We ran HSE on tetragonal NbLuO4 in P4/nbm, no. 125 and found that its average volume per atom is 12 Å^3/atom.
When rhombohedral Co3VSi4 in R3, no. 146 is calculated with GFN1-xTB (tight binding), the average volume per atom is 12 Å^3/atom.
Experiment gives GeO2 (P42/mnm) a volume of 9.23 Å³/atom (diffraction). We ran HSE on orthorhombic GeO2 in Fddd, no. 70 and found that its average volume per atom is 10 Å^3/atom.
We ran HSE on monoclinic Bi5Ti2O12 in C2/m, no. 12 and found that its average volume per atom is 14 Å^3/atom.
In the lab, La2S3 (Pnma) shows a volume of 25.78 Å³/atom (diffraction). We ran r²SCAN on La2S3 in Pnma and found that its average volume per atom is 25 Å^3/atom.
We ran HSE on monoclinic GeTiO4 in Cc, no. 9 and found that its average volume per atom is 21 Å^3/atom.
In experiments on Si (Fd-3m) at ambient pressure, the volume is 20.02 Å³/atom (298 K, diffraction). When bct Si in I4/mmm, no. 139 (at 2 gigapascals) is calculated with HSE, the average volume per atom is 21 Å^3/atom.
We ran PET-OMat-S (machine-learned potential) on rhombohedral ZnBeSeTe in R3m, no. 160 and found that its average volume per atom is 23 Å^3/atom.
We ran PET-OMat-S+D3(BJ) (machine-learned potential) on tetragonal In2CuAgTe4 in I-4, no. 82 (at 2 gigapascals) and found that its average volume per atom is 30 Å^3/atom.
We ran GGA-PBEsol on tetragonal AlTi4Ge in I422, no. 97 and found that its average volume per atom is 16 Å^3/atom.
When unstrained Cr2Ti (P63/mmc) is measured, the volume is 14.05 Å³/atom (diffraction). When cubic Cr2Ti in Fd-3m, no. 227 ((001) plane strained biaxially by -1.5%) is calculated with GGA-PBEsol, the average volume per atom is 13 Å^3/atom.
In the lab, unstrained Ti2Se (Pnnm) shows a volume of 16.46 Å³/atom (diffraction). When hexagonal Ti2Se in P63/mmc, no. 194 ((0001) plane strained biaxially by -3.6%) is calculated with OFR2, the average volume per atom is 16 Å^3/atom.